Computed values

According to GGA-PBEsol, Cd2HgTe3 (I-4m2, No. 119) has a crystallographic density Dx of 6.512 g/cm3, an avg. NN distance rNN of 2.813 Å, a lattice parameter along the a axis of 4.604 Å, a lattice constant c of 19.45 Å and a mean bond length between the Te site and its 4 nearest neighbours of 2.815 Å.
According to r²SCAN+D3(BJ), PbSiAs2 (R3m) (at 6 GPa) has a crystallographic density Dx of 7.115 g/cm3, an avg. NN distance rNN of 2.457 Å, a shortest bond length from As to its first coordination sphere of 2.288 Å, a longest As–X distance (X = first-shell neighbor) of 2.296 Å and a volume change of -22.20 %.
According to r²SCAN, Sc4YBN6 (P3m1) has a crystallographic density Dx of 3.648 g/cm3, an avg. NN distance rNN of 1.983 Å, a lattice parameter along the a axis of 3.519 Å, a lattice constant c of 15.43 Å and a mean bond length between the Y site and its 4 nearest neighbours of 2.210 Å.
According to GGA-PBEsol, Co2NiPt (C2/m, No. 12) has a crystallographic density Dx of 13.14 g/cm3, an avg. NN distance rNN of 2.483 Å, a lattice parameter along the a axis of 8.436 Å, a b-axis length of 2.593 Å, a lattice constant c of 4.367 Å and a lattice parameter β (conventional cell) of 100.6 °.
According to GGA-PBE, antifluorite Na2S ((001) plane strained biaxially by +0.8%) has a crystallographic density Dx of 1.815 g/cm3, an avg. NN distance rNN of 2.852 Å, a shortest bond length from Na to its first coordination sphere of 2.852 Å, a longest Na–X distance (X = first-shell neighbor) of 2.852 Å and a strain perpendicular to the (001) plane of -0.453 %. When unstrained Na2S (Fm-3m) is measured, the density is 1.856 g/cm³ (293 K).
According to GGA-PBE, HfO4Si (F-43m, No. 216) ((001) plane strained biaxially by -1.5%) has a crystallographic density Dx of 3.232 g/cm3, an avg. NN distance rNN of 1.680 Å, a shortest bond length from Hf to its first coordination sphere of 1.932 Å, a longest Hf–X distance (X = first-shell neighbor) of 1.932 Å and a strain perpendicular to the (001) plane of 2.283 %. In experiments on unstrained HfO4Si (hafnon, zircon type, I41/amd), the density is 7 g/cm³.
According to GGA-PBE, Ir2Pd2Si3Ge (Pm) has a crystallographic density Dx of 10.36 g/cm3, an avg. NN distance rNN of 2.426 Å, a lattice parameter along the a axis of 5.510 Å, a b-axis length of 3.560 Å, a lattice constant c of 6.159 Å and a lattice parameter β (conventional cell) of 90.24 °.
According to GGA-PBEsol, Ti (Fm-3m, No. 225) has a crystallographic density Dx of 4.790 g/cm3, an avg. NN distance rNN of 2.863 Å, a lattice parameter along the a axis of 4.049 Å and a minimum pair distance r_min around Ti sites of 2.863 Å. When Ti (P63/mmc) is measured, the density is 4.5 g/cm³ (wire). When Ti (fcc, Fm-3m) is measured, a = 4.116 Å (film, nanostructure, nanocrystalline, ECR plasma sputtered on NaCl, X-ray and electron diffraction).
According to GGA-PBE, HfN2V (P-6m2, No. 187) has a crystallographic density Dx of 10.48 g/cm3, an avg. NN distance rNN of 2.146 Å, a lattice parameter along the a axis of 2.967 Å, a lattice constant c of 5.350 Å and a mean bond length between the V site and its 6 nearest neighbours of 2.118 Å.
According to r²SCAN, MnP-type GeNi has a crystallographic density Dx of 8.214 g/cm3, an avg. NN distance rNN of 2.325 Å, a lattice parameter along the a axis of 5.336 Å, a b-axis length of 3.434 Å, a lattice constant c of 5.796 Å and a mean bond length between the Ni site and its 10 nearest neighbours of 2.559 Å. Experimentally, it has a = 5.381, b = 3.428, c = 5.811 Å (on the paper's own axes).
At the rev-vdW-DF2 level, GeSe4W (P2/m, No. 10) shows a crystallographic density Dx of 7.042 g/cm3, an avg. NN distance rNN of 2.546 Å, a lattice parameter along the a axis of 5.810 Å, a b-axis length of 3.514 Å, a lattice constant c of 6.614 Å and a lattice parameter β (conventional cell) of 92.04 °.
According to GGA-PBEsol, AgInPI (R3m) has a crystallographic density Dx of 6.633 g/cm3, an avg. NN distance rNN of 2.750 Å, a lattice parameter along the a axis of 4.011 Å, a lattice constant c of 20.51 Å and a mean bond length between the Ag site and its 6 nearest neighbours of 2.868 Å.